Calculated properties

rhombohedral Al4C3 ([1-100], [0001] shear strain component = +2.25%) was studied in M08-HX, where its calculated Eg^dir equals 5.344 eV.
Ga3PAs2 in P3m1, #156 was studied in HISS+SOC, where its calculated Eg^dir equals 1.975 eV.
Within GGA-PBEsol, CaSc2PdPt in Cmcm, #63 is found to have a calculated E_gap of 0.00 eV.
Na4Mg2Zn2SbAs3 in Fmm2 was studied in AM05, where its conduction-band effective mass equals 0.03 m_e.
Within r2SCAN+D3(BJ), Hg3Ga3Te2SeI3 in P31m is found to have an atomic volume of 32.1 Å^3/atom.
Within TASK, Cd8SSe7 in P3m1, #156 is found to have a calculated Eg^dir of 2.068 eV.
Within DFT-LDA, Ba4N2BrI in R-3m, #166 is found to have an atomic volume of 28.4 Å^3/atom.
CsCl-type CoHf was studied in r²SCAN (remark: not the ground state), where its crystal density equals 12.37 g/cm3, its lattice parameter a equals 3.170 Å and its ⟨dNN⟩ (Hf site, 8-fold coordination) equals 2.746 Å. In experiments on it, a = 3.164 Å (diffraction).
Within SevenNet-l3i5 (machine-learned potential), HfNbSnC in P-3m1, #164 is found to have an atomic volume of 16.9 Å^3/atom.
Nb2Cu3 in Immm, #71 was studied in r²SCAN, where its atomic volume equals 14.2 Å^3/atom.
Within r²SCAN, In5NP4 in R3m, #160 (ε = +3% along [0001], all other strain components zero) is found to have a lowest q = 0 optical phonon frequency ν_opt (minus sign if imaginary) of 39.35 cm⁻¹.
Within GGA-PBEsol, NbPd2Al3 in P4/mmm is found to have a lowest q = 0 optical phonon frequency ν_opt (minus sign if imaginary) of 88.10 cm⁻¹, a phonon-limited basal-plane resistivity at 300 K of 19.55 micro-ohm cm, a 300 K lattice-scattering resistivity along c of 17.24 micro-ohm cm, a dimensionless electron–phonon coupling λel-ph of 0.449 and an electron mean free path (EMFP) at 300 K of 9.888 nm.